First-principles data

rhombohedral LaAgF4 (R-3m) / HSE06@PBE / theoretical band gap 4.42 eV
W3MoS8 (Cm), sheet, 2 layers / HSE06 / theoretical band gap 1.91 eV; vs lab value: Mo0.25W0.75S2 (alloy, P63/mmc): optical gap = 1.9 eV (1 layer, reflectance contrast at room temperature)
monoclinic Ti2CuAl3(010) surface (Cm), film 7.7 angstroms in thickness / r2SCAN / theoretical band gap 0.00 eV
WP, slab cut parallel to the (100) plane, t ≈ 8 Å, outermost P atoms replaced with N / PBEsol / theoretical band gap 0.00 eV